First-principles data

In experiments on Ag2FeSnS4 (I-42m), the volume is 22.57 Å³/atom (diffraction). We ran DFT-PBEsol on the silver iron tin sulfide Ag2FeSnS4 (Fmm2) and found that its volume is 21.8 Å³ per atom.
When the Mn-Fe-Pd-Ni compound MnFePd2Ni4 (P4/mmm) (+1% biaxial strain in the (001) plane, other dimensions held) is calculated with DFT-PBEsol, the total magnetic moment per atom is 1.24 μ_B/atom.
We ran DFT-HSE06 on SiC2N4 (Pn-3m) (+2% biaxial strain in the (001) plane) (remark: doubtful) and found that its average electron effective mass is 1.39 m_0.
We ran rVV10 on the iron palladium arsenide FePdAs (P4/nmm) and found that its average DOS within approximately ±0.2 eV of the Fermi level is 0.793 states/eV per atom, its spin polarisation in the vicinity of the Fermi level is -76.55 %, its Hill-averaged shear modulus GH is 29.07 GPa, its polycrystalline Young's modulus (Hill) is 81.83 GPa, its C11 is 194.9 GPa and its C12 is 109.3 GPa.